DFT results

According to PW91, HfTiO<sub>4</sub> (hafnium titanium oxide) (P2/c, No. 13) has a calculated band gap of 2.8 eV. Measurements on HfTiO4 (orthorhombic, Pbcn) find an optical gap of 3.42 eV (nanostructure, nanocrystalline sputtered film, allowed indirect transition, optical transmission).
At the DFT (r2SCAN) level, the Fe-Co-Pt-Mn compound Fe<sub>2</sub>CoPt<sub>2</sub>Mn<sub>3</sub> (C2/m, No. 12) shows a calculated band gap of 0.0 eV.
At the HSE06@PBE level, a 2H-AlN(11-20) slab (9.4 Å film) shows a calculated band gap of 4.2 eV. Experimentally, bulk AlN (P63mc) has a band gap of 6.1 eV.
At the DFT-PBE level, the (100) surface plane of Na<sub>2</sub>HgO<sub>2</sub> (sodium mercury oxide) (I4/mmm, No. 139) (5.2 Å film) (remark: doubtful: the gap is so narrow that the bands may be crossed or inverted) shows a calculated band gap of 0.1 eV.
At the PBE+D3(BJ) level, a (110)-oriented slab of InAs (indium arsenide) (about 9 Å thick) shows a calculated band gap of 0.9 eV.
According to DFT (LDA), a (11-20)-oriented slab of NbN (niobium nitride) (about 9 Å thick, with Zr for the outermost Nb) has a calculated band gap of 0.0 eV.
According to DFT-PBE, a ZnSiN<sub>2</sub>(11-20) slab (R-3m, No. 166) (4.2 Å film) has a calculated band gap of 0.0 eV.
According to DFT-PBEsol, a CsCl-type VMn(110) slab (8.0 Å film) (remark: doubtful) has a calculated band gap of 0.0 eV.
According to DFT (LDA), a nanosheet of Sn<sub>2</sub>GeSe<sub>6</sub> (R-3, No. 148) (3 layers) has a calculated band gap of 0.3 eV.
At the WC level, an AlGaNP(11-20) slab (P3m1, No. 156) (3.5 Å film) shows a calculated band gap of 2.4 eV.
According to LAK, the (100) surface of KCu3S2 (C2/m) (13.2 Å film) has a calculated band gap of 0.5 eV. In experiments on bulk KCu3S2 (C2/m), the band gap is 1.46 eV (powder, UV-vis absorption).
According to MS2, a (001) film of TiSi2 (about 9 Å thick) has a calculated band gap of 0.0 eV.